Crystal, Symmetry, System, Method, Remark, Result, observed
cubic SrTiO3, Pm-3m, +1.5% shear strain between [001] and [110], SOGGA11-X, -, onset of strong absorption (10 per μm) 6.057 eV; reflectance at 589 nm 11.98 %; refractive index at 589 nm 2.059; extinction coefficient at 589 nm 0.000; refractive index at 193 nm 2.835; extinction coefficient at 193 nm 0.457, "unstrained SrTiO3 (cubic perovskite, Pm-3m): refractive index 2.38 (at 633 nm, 298 K)"
SSe₃Sn₂, C2/m, C2/m order with 46% unlike pairs, rVV10, -, formation energy -0.24 eV per atom, -
Ge₃Nb₂V₂, R-3m, -, r2SCAN, "doubtful: the run may have ended in a false, metastable or unconverged electronic or spin state", volume 16.5 Å³ per atom, -
NbS₃Te₃W₂, Cm, -, r2SCAN, doubtful: it includes the strain energy of another functional's geometry, formation energy -0.60 eV per atom, -
F₂Ir₂SeTe, P3m1, P3m1 order with 25% unlike pairs, RPA@r2SCAN, -, energy relative to the P3m1 order with 50% unlike pairs 391.0 meV/atom, -
IrLaLu₅Se₂, Amm2, -, r2SCAN, -, density of states within about 0.2 eV of the Fermi level 0.704 states/eV per atom, -
InIrO₆Sr₂, C2/m, -, PBEsol, -, formation energy -1.93 eV per atom, -
langasite-type Ga₅La₃O₁₄Sn, -, -2% biaxial strain in the (0001) plane, HSE06, -, strain normal to the (0001) plane 1.502 %, -
Ba3ZnTaNbO9, P3m1, -, evGW0@r2SCAN, -, calculated smallest direct gap 5.269 eV, -
beta-tin silicon, -, -, r2SCAN+rVV10, -, volume 15.2 Å³ per atom, Si (Fd-3m): volume 20.02 Å³/atom (diffraction)
Al₂As₅B₂In, P1, P1 order with 63% unlike pairs, MN15, -, calculated band gap 2.66 eV, -
zirconium monophosphide, P6₃/mmc, on the lattice of NpP, TM, -, density of states within about 0.2 eV of the Fermi level 0.555 states/eV per atom; mean Fermi velocity 4.348 10⁵ m/s, -